Formula, Space group, System, Functional, Remark, Result, experimental value
CaPtSi, P2_13, -, r2SCAN, -, average interband ε_2 from 800 to 2500 nm 24.8; mean absorption cross section per unit volume of a small sphere in water at wavelengths from 700 to 1350 nm 5.5 μm² per μm³; mean absorption cross section per unit volume of a small sphere in water at wavelengths from 400 to 700 nm 17.4 μm² per μm³, -
InAlSiO4, Pna2_1, -, r2SCAN, -, density ρ 3.66 g/cc; crystal binding energy relative to isolated atoms 5.82 eV atom⁻¹, -
r-BN, -, -, HSE06, -, theoretical min. direct gap 6.11 eV, "BN (hexagonal layered, P63/mmc): smallest direct gap = 6.36 eV (film, 300 K, photocurrent excitation spectroscopy)"
RbAuCd4As2, R-3m, -, PBEsol, -, resistivity ρ at 300 K 14.8 micro-ohm cm, -
Nd2MgTi4O12, Pm, -, "r2SCAN, of the electrons alone, at long wavelengths", -, index of refraction 2.274; optical anisotropy Δn 0.117, -
PbLaTe2I, Pmm2, -, HSE06+D3, -, theoretical band gap 0.55 eV, -
Ti3SiC2, P63/mmc, -, time-dependent r2SCAN, -, main peak position of the TDDFT energy-loss function 21.0 eV, -
Rb2Cd(CO3)2, R-3m, -, r2SCAN, -, density ρ 4.26 g/cc; energy above the convex hull of competing phases 9 meV/atom; crystal binding energy relative to isolated atoms 4.87 eV atom⁻¹, -
Cs3AuTe2, C2/c, -, r2SCAN+rVV10, -, E_form -1.02 eV atom⁻¹, -
Pt3Sb, I4/mmm, -, r2SCAN, -, magnetic moment 0.00 μB per atom, -
MgPdSn, P6_3mc, "wavelength: 633, thickness: 10", "PBEsol, from the optical spectrum", -, conduction-electron plasma energy 6.60 eV, -
LaPdAs, P6_3/mmc, -, r2SCAN, -, cell volume per atom 22.4 Å^3/atom, -
LaInSn2, P4/mmm, -, r2SCAN, -, E_form -0.59 eV atom⁻¹, -
NaWB3O8, P1, -, r2SCAN, -, cell volume per atom 12.8 Å^3/atom, -
FeRuSi, P-3m1, -, PBE, -, density ρ 8.37 g/cc; energy above the convex hull of competing phases 49 meV/atom; crystal binding energy relative to isolated atoms 5.79 eV atom⁻¹; Fermi-level density of states 0.55 per eV per atom, -
YBiTe3, R3m, -, r2SCAN, -, density ρ 6.33 g/cc; energy above the convex hull of competing phases 29 meV/atom; crystal binding energy relative to isolated atoms 3.60 eV atom⁻¹, "YBiTe3 (Bi2Te2S type, R-3m): density = 6.78 g/cm³ (directly measured density)"
Ba3Ge2N2, P21/m, -, r2SCAN+rVV10, -, current spin polarisation (positive for majority spin) 0.0 %; electron velocity at the Fermi level 4.40 10⁵ m/s; min. plasma freq. over all directions 0.39 eV; resistivity scaling figure of merit ρ_0 × λ 56.1 10⁻¹⁶ Ω m²; best-axis ρλ product 19.7 10⁻¹⁶ Ω m²; ħω_p (largest principal component) 3.32 eV, -
SnPSeS2, Pc, -, r2SCAN+rVV10, -, magnetic moment 0.00 μB per atom, -
CsI3Br, P-6m2, -, r2SCAN+rVV10, -, density ρ 4.47 g/cc; energy above the convex hull of competing phases 109 meV/atom; crystal binding energy relative to isolated atoms 2.06 eV atom⁻¹; Fermi-level density of states 0.14 per eV per atom, -
TlBiCl4, P2/c, -, "r2SCAN, of the electrons alone, at long wavelengths", -, optical anisotropy Δn 0.101; index of refraction 1.977, -
AlSiCN, P3m1, -, r2SCAN+D4, -, closest approach in energy of the top valence band to the next lower band around the VBM 0.00 eV; smallest principal effective mass of holes 0.76 m₀; m_h* along the heaviest direction 5.00 m₀; energy separation between the highest and second-highest valence bands at the VBM k-point 0.00 eV, -
CuAuH2Se2, P2/c, -, HSE06, -, theoretical band gap 2.35 eV, -
CaPdGe, Pnma, -, r2SCAN, -, E_form -0.81 eV atom⁻¹, -
TlBiO2, P2, -, HSE06, -, theoretical band gap 2.54 eV, -
Hf3Rh5, Pbam, -, r2SCAN, -, "flat-surface absorptance averaged over the solar spectrum 44 %; localised surface plasmon Q factor (−ε_1/ε_2) for 633 nm light 0.00; spectral reflectance at 633 nm 56 %; T_vis (daylight, 10 nm thick film) 21 %; difference in reflectivity between polarization directions at a wavelength of 633 nm 5 points; plasma frequency anisotropy ω_p,mid/ω_p,max along the principal axes 0.99", -
CaSeO4, I4_1/a, -, optB86b-vdW, -, cell volume per atom 12.5 Å^3/atom, -
KLiTe, F-43m, -, r2SCAN+rVV10, -, density ρ 3.33 g/cc; crystal binding energy relative to isolated atoms 2.76 eV atom⁻¹, -
Tl2SrS2, R-3m, -, r2SCAN, -, m_h* along the heaviest direction 0.60 m₀; energy separation between the highest and second-highest valence bands at the VBM k-point 1.35 eV; minimum interband spacing to the next-higher band over near-edge electron states 0.17 eV; closest approach in energy of the top valence band to the next lower band around the VBM 1.25 eV; r²SCAN mean in-plane hole mass 0.60 m₀, -
Li2Ca, Fd-3m, -, r2SCAN, -, theoretical band gap 0.00 eV, -
Rb2LiSbCl6, P-3m1, -, r2SCAN+rVV10, -, theoretical min. direct gap 3.47 eV, -
YCl2, C2/m, -, r2SCAN+D4, the magnetic order is undecided, maximum atomic magnetic moment μ_max 0.16 μB; magnetisation μ_0M 0.03 T; Fermi-level spin polarization magnitude 41 %; min(E_non-FM) − E_FM 0.2 meV per magnetic atom, -
ThRhPd2, P4/mmm, -, r2SCAN, -, cell volume per atom 17.9 Å^3/atom, -